First-principles data

Task: estimate the r²SCAN result for trigonal BaAlGeH (P3m1, no. 156) (-2% biaxial strain parallel to (0001)) (remark: doubtful).
Answer: hole effective mass mh* harmonically averaged over directions 0.258 m₀

Task: estimate the LAK result for rutile MgF₂ (P4₂/mnm, no. 136) (under uniaxial strain of -2% in the [001] direction).
Answer: hole effective mass mh* harmonically averaged over directions 2.855 m₀, energy relative to the unstrained structure 2.755 meV/atom and tension-positive uniaxial stress -3.784 GPa

Q: What does LDA give for rhombohedral NaTlO₂ (R-3m, no. 166) (1.5 GPa)?
A: The hole effective mass mh* harmonically averaged over directions is 1.083 m₀.

Q: What does PBEsol give for tetragonal InAlP₂ (P-4m2, no. 115) (+1.6% biaxial strain parallel to (100))?
A: The hole effective mass mh* harmonically averaged over directions is 0.237 m₀, the modulus of rigidity (Hill average) is 38.06 GPa, the Young's modulus (Voigt–Reuss–Hill average) is 96.54 GPa, the energy relative to the unstrained structure is 5.346 meV/atom and the mean in-plane normal stress in the tension-positive convention is 2.332 GPa.

Task: estimate the PBE result for rhombohedral NaTaN₂ (R-3m, no. 166) (remark: doubtful).
Answer: hole effective mass mh* harmonically averaged over directions 0.349 m₀

Task: estimate the PBEsol result for rutile SnO₂ (3 GPa).
Answer: hole effective mass mh* harmonically averaged over directions 1.395 m₀, modulus of rigidity (Hill average) 86.70 GPa, Young's modulus (Voigt–Reuss–Hill average) 228.1 GPa, elastic tensor component C11 239.8 GPa and elastic tensor component C12 182.7 GPa
Experiment gives SnO2 (P42/mnm) at ambient pressure a shear modulus of 98 GPa (polycrystal, 293 K), a Young's modulus of 263 GPa (298 K) and a C11 of 261.7 GPa (single crystal). Experiment gives SnO2 (cassiterite (rutile structure), P42/mnm) at ambient pressure a C12 of 177.2 GPa (298 K).

Q: What does PBE give for CaZn2N2 (P-3m1)?
A: The hole effective mass mh* harmonically averaged over directions is 0.242 m₀.

Q: What does PBEsol give for rhombohedral Sc₂InYN₄ (R-3m, no. 166)?
A: The hole effective mass mh* harmonically averaged over directions is 0.403 m₀.

Q: What does r²SCAN give for cubic Li₂PtCl₆ (Fm-3m, no. 225)?
A: The hole effective mass mh* harmonically averaged over directions is 2.105 m₀.

Q: What does PBEsol give for 2H-ZnS (2.5 GPa)?
A: The hole effective mass mh* harmonically averaged over directions is 0.445 m₀, the modulus of rigidity (Hill average) is 33.37 GPa, the Young's modulus (Voigt–Reuss–Hill average) is 89.06 GPa, the elastic tensor component C11 is 136.8 GPa and the elastic tensor component C12 is 71.35 GPa.
In the lab, ZnS (P63mc) at ambient pressure shows a hole mass of 0.49 m_e (in the basal plane, top), a shear modulus of 33.3 GPa (single crystal), a Young's modulus of 87.3 GPa (single crystal), a C11 of 131.2 GPa and a C12 of 59 GPa (single crystal, ultrasonic).

Task: estimate the PBEsol result for cubic Na₄BrCl₃ (Pm-3m, no. 221).
Answer: hole effective mass mh* harmonically averaged over directions 1.145 m₀, modulus of rigidity (Hill average) 14.54 GPa, Young's modulus (Voigt–Reuss–Hill average) 36.62 GPa, highest Gamma-point phonon wavenumber of the calculated cell 201.5 1/cm, mixing energy relative to NaCl and NaBr in the Fm-3m structure 9.357 meV/atom and ν (Hill average) 0.259

Task: estimate the PBEsol+D3(BJ) result for cubic KAlSi (F-43m, no. 216).
Answer: hole effective mass mh* harmonically averaged over directions 0.151 m₀

Q: What does MS2 give for ceria (CeO₂) (+0.75% biaxial strain parallel to (001)) (remark: doubtful)?
A: The hole effective mass mh* harmonically averaged over directions is 1.425 m₀.

Task: estimate the revPBE result for TiSiC2 (P-4m2).
Answer: hole effective mass mh* harmonically averaged over directions 0.760 m₀

Task: estimate the LDA result for zinc-blende GaP (F-43m) (at 8 GPa).
Answer: hole effective mass mh* harmonically averaged over directions 0.224 m₀
Experiment gives GaP (F-43m) at ambient pressure a hole mass of 0.6 m_e (weighted average).

Task: estimate the PBE result for niningerite (MgS).
Answer: hole effective mass mh* harmonically averaged over directions 0.499 m₀